Computed values

Task: estimate the HSE06 result for ReAlSi (Cm).
Answer: theoretical E_gap 0.8 eV

Task: estimate the r2SCAN+rVV10 result for Cs2Ge2S5 (C2/c).
Answer: mass density 3.39 g/cm^3, energy above the convex hull of competing phases -43 meV per atom and atomization energy per atom 3.74 eV/atom

Q: What does r2SCAN give for CdCN2 (R-3m)?
A: The ω_max(Γ) without LO-TO splitting is 2041 cm⁻¹, the Raman shift of the strongest line from 120 to 400 cm⁻¹ is 214 cm⁻¹, the Raman efficiency of the most intense line between 120 and 400 cm⁻¹ is 775.1 10⁻⁹ per cm and steradian, the combined scattering efficiency of all Raman peaks from 120 to 400 cm⁻¹ (longitudinal optical phonons omitted) is 775.1 10⁻⁹ per cm and steradian and the Raman area ratio A_peak/A_total (strongest peak within 120–400 cm⁻¹ over full spectrum) is 68 %.

In the lab, FeSb2O4 (P42/mbc) shows a density of 5.53 g/cm³ (schafarzikite, single crystal).
Q: What does r2SCAN give for schafarzikite (FeSb2O4)?
A: The mass density is 5.47 g/cm^3, the energy above the convex hull of competing phases is 60 meV per atom and the atomization energy per atom is 4.40 eV/atom.

Q: What does r2SCAN give for M-TaSmO4?
A: The ε_inf is 4.30, the lowest optical phonon frequency ω_opt(Γ) is 106 cm⁻¹, the wavenumber of the highest vibrational mode at the Brillouin zone center with TO–LO splitting is 832 cm⁻¹ and the average polar-mode frequency ⟨ω⟩ is 180 cm⁻¹.

Q: What does r2SCAN give for Al4AuPd (I4_1/amd)?
A: The lowest plasma energy ħω_p over all polarisations is 7.80 eV, the total solar absorptance of a smooth, flat surface is 21 %, the −ε1/ε2 at 633 nm is 4.75, the reflectivity R(λ = 633 nm) is 90 % and the T_vis (daylight, 10 nm thick film) is 70 %.

Q: What does phonons alone in r2SCAN, at 300 K give for LaIr2Si2 (I4/mmm)?
A: The electron λ_mfp (300 K, r2SCAN) is 12.7 nm.

Q: What does r2SCAN+rVV10, at 0 K, by one route give for PI3 (P6_3cm)?
A: The spontaneous polarization Ps is 51.5 μC/cm².

When WMgO4 (P2/c) is measured, the band gap is 4.95 eV (77 K, excitation threshold of thermally stimulated luminescence).
Q: What does HSE06 give for wolframite-type WMgO4?
A: The theoretical smallest direct band-gap energy Eg,dir is 4.95 eV.

Task: estimate the r2SCAN result for LuBa3Sb2O9 (C2/m).
Answer: E_f -2.7 eV/atom

Q: What does PBEsol give for KAsH2 (C2)?
A: The magnetic moment is 0.0 μB per atom.

Q: What does r2SCAN give for InLiGeS4 (Pc)?
A: The high-frequency dielectric constant ε∞ (r2SCAN) is 4.89.

Task: estimate the HSE06 result for Bi2TeI (R-3m).
Answer: theoretical E_gap 0.0 eV

Task: estimate the r2SCAN+rVV10 result for MgLaAsI2 (P2/m).
Answer: mass density 4.85 g/cm^3, energy above the convex hull of competing phases 82 meV per atom and atomization energy per atom 3.79 eV/atom

Task: estimate the rev-vdW-DF2 result for Bi2O2Te (I4/mmm).
Answer: E_f -1.0 eV/atom

Q: What does r2SCAN give for Nb2SiS (P-6m2)?
A: The mass density is 6.31 g/cm^3, the atomization energy per atom is 5.93 eV/atom and the N(EF) is 0.224 per eV per atom.

Q: What does isotropic Eliashberg theory in PBEsol give for Re3Tc (Pm-3m)?
A: The isotropic Eliashberg Tc is 10.0 K.

Q: What does PBE give for Bi2Rh6As3 (P-6m2)?
A: The magnetic moment is 0.0 μB per atom.

Task: estimate the r2SCAN+rVV10 result for Ag2CsPS4 (I-42m).
Answer: magnetic moment 0.0 μB per atom

Task: estimate the r2SCAN result for In2MgLi (P4/mmm).
Answer: electron-phonon resistivity at 300 K 7 μΩ-cm

Task: estimate the r2SCAN result for Sn3HfRa8O16 (I4/mmm) (nonmagnetic calculation).
Answer: E_f -2.7 eV/atom

Task: estimate the r2SCAN+rVV10 result for AlAu2Na (P6_3/mmc).
Answer: magnetic moment 0.0 μB per atom

Task: estimate the r2SCAN result for OsNb2 (I4/mmm).
Answer: E_f -0.2 eV/atom

Q: What does G0W0@r2SCAN give for Cs2TeO4 (P4_122) (start: r²SCAN)?
A: The min. Eg^dir (G0W0, r2SCAN start) is 4.87 eV and the minimum direct gap minus fundamental gap from G0W0 on top of r2SCAN is 0.03 eV.